First-principles data

Q: What does SCAN give for Ge₂Sn₂SeTe₃ in C2/m, #12?
A: The calculated minimum direct band gap is 0.155 eV.

Q: What does DFT (r2SCAN) give for TaCo in Pm-3m (remark: not the ground state)?
A: The volume per atom is 14 Å^3/atom.

Q: What does rev-vdW-DF2 give for Cu2N2C2SO in Pm?
A: The effective mass of electrons is 1.06 m₀.

Q: What does EAM (force field) give for Ag₄Pt₇ in C2/m, #12 (remark: without LO-TO splitting)?
A: The highest phonon wavenumber at q = 0 (without LO–TO splitting) is 200 cm-1.

Task: estimate the DFT (r2SCAN) result for CoMoWTi in Imm2, #44 (+1% uniaxial strain along [010]).
Answer: calculated bandgap 0.0 eV

Task: estimate the SevenNet-l3i5 (machine-learned potential) result for Ba4Zn2PNAs2 in Pm (-1.5% biaxial strain in the (001) plane).
Answer: energy relative to the unstrained structure 2.045 meV per atom and mean in-plane stress (negative in compression) -0.732 GPa

Task: estimate the DFT (LDA) result for AlTlMgTe₄ in I4̄, #82.
Answer: ΔHf -0.4 eV/atom

Q: What does r²SCAN+D3(BJ) give for Sn₂HfS₄Se₂ in C2/m, #12 (remark: doubtful)?
A: The hole eff. mass (directional harmonic avg.) is 0.729 m₀.

Q: What does PET-OMAD-S (machine-learned potential) give for In4NSb3 in I-42m?
A: The polycrystalline shear modulus in the Voigt-Reuss-Hill approximation is 21.69 GPa, the VRH Young's modulus is 57.31 GPa, the C11 is 76.72 GPa, the C12 is 43.15 GPa, the C13 is 43.38 GPa and the C33 is 68.54 GPa.

Q: What does N12 give for In₃KP₂Te₂ in P4̄m2, #115?
A: The volume per atom is 33 Å^3/atom.

Q: What does rVV10 give for C3S8 in P-1 (at 4.5 GPa)?
A: The volume per atom is 17 Å^3/atom.
In experiments on C3S8 (P-1) at ambient pressure, the volume is 20.98 Å³/atom (diffraction).

Q: What does PET-OMat-S (machine-learned potential) give for Li₂MgSiS₄ in I4̄2m, #121?
A: The ΔHf is -1.2 eV/atom.

Q: What does hybrid DFT (HSE06) give for BiSnTe₃ in P2₁/m, #11?
A: The D(E) averaged from about 0.2 eV below to about 0.2 eV above EF is 0.320 states/eV per atom.

Q: What does PBEsol+DMFT give for NbS2 in R-3m (+1.5% uniaxial strain along [1-100])?
A: The largest local d moment surviving at long times in the paramagnet is 0.163 Bohr magnetons, the largest equal-time local magnetic moment of any d shell is 1.675 Bohr magnetons and the quasi-particle mass in units of the bare band mass is 1.121.

Task: estimate the DFT (LDA) result for BiCa₄Se₂Cl in I4/mmm, #139.
Answer: volume per atom 26 Å^3/atom

Task: estimate the DFT (r2SCAN) result for ErRhIn5 in P4/mmm.
Answer: ΔHf -0.5 eV/atom

Q: What does SCAN give for LuLiS₂ in R3̄m, #166 (-4.5% biaxial strain in the (0001) plane)?
A: The effective mass of electrons is 0.41 m₀.

Task: estimate the MACE-MPA-0 (machine-learned potential) result for BaCaPH in P63mc.
Answer: polycrystalline shear modulus in the Voigt-Reuss-Hill approximation 20.44 GPa, VRH Young's modulus 51.98 GPa, C11 70.02 GPa, C12 33.25 GPa, C13 25.55 GPa and C33 44.38 GPa

Task: estimate the vdW-DF3-opt2 result for WMo15 in Pm-3m.
Answer: volume per atom 16 Å^3/atom

Q: What does DFT (PBEsol) give for YScTl2Se4 in P-1 (P-1 order) (remark: doubtful)?
A: The effective mass of electrons is 0.81 m₀.

Task: estimate the DFT (r2SCAN) result for PbSnCaSrTe₄ in P2/m, #10 (+1% uniaxial strain along [010]).
Answer: effective mass of electrons 0.22 m₀

Task: estimate the PET-OMAD-S (machine-learned potential) result for MoWTa₆ in I4/mmm, #139 (-0.5% biaxial strain in the (110) plane).
Answer: volume per atom 17 Å^3/atom

Task: estimate the DFT (PBEsol) result for Sn₄CaSrO₁₀ in P1, #1.
Answer: volume per atom 14 Å^3/atom

Task: estimate the DFT (r2SCAN) result for Cs4PtO4 in C2/m (+3% biaxial strain in the (001) plane).
Answer: volume per atom 25 Å^3/atom

Task: estimate the DFT (PBEsol) result for Si₃CoPt₄ in C2/m, #12 (on the lattice of Fe3CoPt4).
Answer: average nearest-neighbor distance 2.414 angstrom and average distance from the Si site to its 12 nearest neighbors 2.689 angstrom

Q: What does PBEsol+SOC give for TaCrSr₂O₆ in P4/mbm, #127 (remark: not the ground state)?
A: The net magnetization is 0.3 μ_B/atom.

Task: estimate the TM result for IrSn4 in Ccce.
Answer: D(E) averaged from about 0.2 eV below to about 0.2 eV above EF 0.383 states/eV per atom

Task: estimate the HSE12s result for double perovskite MoZnBa₂O₆.
Answer: calculated minimum direct band gap 4.008 eV

Q: What does MEAM (force field) give for Ni₂Co in C2/m, #12 (-2% uniaxial strain along [010])?
A: The volume per atom is 11 Å^3/atom.

Q: What does DFT (r2SCAN) give for Fe₆PtCo in P6̄m2, #187 (remark: not the ground state)?
A: The volume per atom is 13 Å^3/atom.

Task: estimate the hybrid DFT (HSE06) result for VKCl₆ in F4̄3m, #216 (-2% uniaxial strain along [111]).
Answer: cell parameter a 9.872 angstrom, ρ 2.091 g/cm3, average nearest-neighbor distance 2.398 angstrom, minimum first-shell distance around K 3.465 angstrom, longest K–neighbour distance in the first coordination sphere 3.529 angstrom and mean transverse strain ε_trans 0.832 %

Q: What does DFT (PBEsol) give for SnK₂MgS₄ in P4̄2m, #111?
A: The effective mass of electrons is 0.34 m₀.